Crystal	Space group	experimental value	Functional	Result
AgPbOBr	P4/nmm	-	r²SCAN+rVV10	hole effective mass in the heaviest direction 6.19 m_0; energy separation to the next band at the valence band maximum 1.12 eV; minimum energy separation to the next conduction band for states near the CBM 0.99 eV; minimum splitting between the top two valence bands near the VBM 0.74 eV; electron effective mass averaged in the layer plane 0.28 m_0
LiZrTe2	P63/mmc	-	r2SCAN meta-GGA	magnetic moment per atom 0.23 μB per atom
K4ZnP2	R-3m	volume = 34.53 Å³/atom (diffraction)	r²SCAN+rVV10	V/N 33.5 A^3/atom
CdZnSi2As4	I-42m	-	r²SCAN+rVV10	ΔEf -0.15 eV per atom
RbCl3	Pnma	-	r²SCAN+rVV10	volumetric mass density 2.75 g cm⁻³; formation energy ΔEcp relative to the most competing phases -39 meV per atom; atomization energy per atom 2.49 eV per atom
TlNi2Se3	R-3m	-	r2SCAN meta-GGA	high-frequency dielectric constant ε∞ 21.78
ThZnSbP	P3m1	-	HSE06 hybrid DFT	theoretical bandgap 1.16 eV
Mg2Ni3Si	R-3m	-	r2SCAN meta-GGA	volumetric mass density 5.41 g cm⁻³; formation energy ΔEcp relative to the most competing phases -35 meV per atom; atomization energy per atom 4.12 eV per atom; electronic density of states at the Fermi level N(EF) 0.37 per eV per atom
SnSiP	P-3m1	-	r2SCAN meta-GGA	transport spin polarization (negative if minority spins dominate) 0.0 %; smallest principal value of the plasma frequency tensor 1.67 eV; ħω_p (largest principal component) 5.25 eV; ρ0λ 28.5 10⁻¹⁶ Ω m²; best-axis ρλ product 21.2 10⁻¹⁶ Ω m²; ρλ along the worst axis 91.1 10⁻¹⁶ Ω m²
ThPaAl4	F-43m	-	phonons alone in PBEsol, at 300 K	electron mean free path at 300 K 3.1 nm
Ta2N3	R-3c	-	r2SCAN meta-GGA	volumetric mass density 11.67 g cm⁻³; atomization energy per atom 7.24 eV per atom; electronic density of states at the Fermi level N(EF) 0.389 per eV per atom
Mg4SbS2Br	I-42m	-	r²SCAN+rVV10	ΔEf -1.16 eV per atom
ordered HfSe0.5S0.5	P-6m2	-	r2SCAN meta-GGA	V/N 18.2 A^3/atom
Ba2CdAs2	Cmc21	-	r²SCAN+rVV10	magnetic moment per atom 0.00 μB per atom
perovskite LaNiO3	R-3c	density = 7.212 g/cm³ (perovskite, from unit-cell volume)	r²SCAN+U	volumetric mass density 7.16 g cm⁻³; formation energy ΔEcp relative to the most competing phases -41 meV per atom; electronic density of states at the Fermi level N(EF) 0.13 per eV per atom
La4Mg2Be3Si5	Amm2	-	r2SCAN meta-GGA	ΔEf -0.58 eV per atom
MgCo2B2	Fddd	-	r2SCAN meta-GGA	magnetic moment per atom 0.00 μB per atom
NaCaAs	P4/nmm	-	r²SCAN+rVV10	volumetric mass density 2.58 g cm⁻³; formation energy ΔEcp relative to the most competing phases 130 meV per atom; atomization energy per atom 3.05 eV per atom
delafossite AgGaO2	R-3m	-	r²SCAN+rVV10	ΔEf -1.47 eV per atom
LuTaW4	F-43m	-	r2SCAN meta-GGA	volumetric mass density 16.66 g cm⁻³; formation energy ΔEcp relative to the most competing phases 94 meV per atom; atomization energy per atom 7.33 eV per atom; electronic density of states at the Fermi level N(EF) 0.33 per eV per atom
Zr2NbIn	P4/mmm	-	the learned potential PET-MAD, at its own relaxed structure and not DFT's	volume after relaxation with a machine learning potential 21.52 A^3/atom; MLIP formation energy (MLIP-relaxed structures) -0.203 eV per atom; MLIP energy above competing phases (MLIP-relaxed structures) 59 meV per atom
CuHf2S4	Fd-3m	-	r2SCAN meta-GGA	ΔEf -1.51 eV per atom
KSeCN	P-1	-	r²SCAN+rVV10	V/N 24.1 A^3/atom
Sr2Ge	Fm-3m	-	r²SCAN+rVV10, averaged at 300 K	average hole effective mass 1.52 m_0